DFT results

Formula  Space group  observed  Theory  E_form [eV per atom]
PbBi2Po4  R-3m  -  r2SCAN+rVV10  -0.20
RbReO4  R3m  RbReO4 (I41/a): formation enthalpy = -1108 kJ/mol  DFT-r2SCAN  -1.95
CdAlCl4  P-3  -  DFT-r2SCAN  -1.55
ZnBe2(BO3)2  P-1  -  r2SCAN+rVV10  -2.56
Ni3ZnInS2  R-3m  -  DFT-r2SCAN  -0.41
NaCl-type YbTe  -  -  r2SCAN+rVV10  -1.84
Bi2MgGeO6  R3  -  DFT-r2SCAN  -1.79
SrS4O13  C2/c  -  r2SCAN+rVV10  -1.62